Simulation summary

NaCl-type SrSe, without spin polarization by DFT (r2SCAN) => atomic volume 30.9 Å3/atom; vs experiment: SrSe (Fm-3m): volume 30.23 Å³/atom (diffraction)
chalcopyrite FeAgSe2 in I-42d by DFT (r2SCAN) => atomic volume 24.0 Å3/atom
La5Si4 in P41212 by DFT-PBEsol => formation energy from the elements -0.70 eV/atom
Si2C in I-42d by DFT (r2SCAN) => hydrogenic donor binding energy 40.4 meV, donor Bohr radius 15.4 Å, total (electronic + ionic) dielectric constant ε0 for screening of a point charge 11.4
WTa9 in Cmmm by r2SCAN+rVV10 => bulk modulus B0 218 GPa
Hf3Sc2Si3(0001) slab in P63/mcm by DFT (r2SCAN) => work function 3.11 eV
Cu2ScO4 in C2/c by r2SCAN+U => shear modulus 79 GPa, Young's modulus E 207 GPa
GdLaO3(100) slab in Pnma by DFT (r2SCAN) => ionization potential (IP) 5.17 eV
CdYAsSe(01-13) slab in P3m1 by r2SCAN+rVV10 => surface energy γ 0.71 J m⁻²
Re3InN6 in P6322 by DFT (r2SCAN) => atomic volume 11.8 Å3/atom
ZrSr2GeO6 in I4/m by hybrid DFT (HSE06) => calculated minimum vertical gap between the valence and conduction bands 6.01 eV
double perovskite ScNaCs2Cl6 by DFT (r2SCAN) => atomic volume 29.1 Å3/atom
B3AsO6 in Cc by r2SCAN+rVV10 => magnetization M 0.00 μB/atom
Ba3Si6O12N2 in P-3 by r2SCAN0 => calculated energy band gap 7.46 eV; vs experiment: optical gap 5.25 eV (powder, Tauc plot with exponent 1/2, diffuse reflectance)
Tm2BaTe4 in Pnma by the study of doping limits (r2SCAN+rVV10, against HSE06's band edges) => VBM-referenced Fermi energy at the hole-doping limit -0.64 eV, EC − EF at the n-type doping limit -0.96 eV
Cu2Ni6Tm3 in Im-3m by DFT (r2SCAN) => formation energy from the elements -0.39 eV/atom
AcRhAsO in P4/nmm, (102) surface by RPBE => RPBE adsorption energy of H 0.00 eV
Al7Ga8InCu15KTe32 in P1 by HSEsol => magnetization M 0.00 μB/atom
MgInTe2 in R-3m by r2SCAN+rVV10 => magnetization M 0.00 μB/atom
CsBa6HfRu4O18 in P3m1 by r2SCAN+rVV10 => formation energy from the elements -2.39 eV/atom
Pt2GeSb in Pmmn by DFT (r2SCAN) => density 12.76 g/cm^3, E_coh 4.86 eV/atom, DOS at the Fermi level 0.462 per eV per atom
Be2GeSiP4 in I-42m by r2SCAN+rVV10 => formation energy from the elements -0.39 eV/atom
Co2FeSi3(010) slab in Cmmm by DFT (r2SCAN) => r²SCAN ΔE_ads(H) -0.02 eV
Rh2Mn9Te9 in P-3 by DFT (r2SCAN) => bulk modulus B0 66 GPa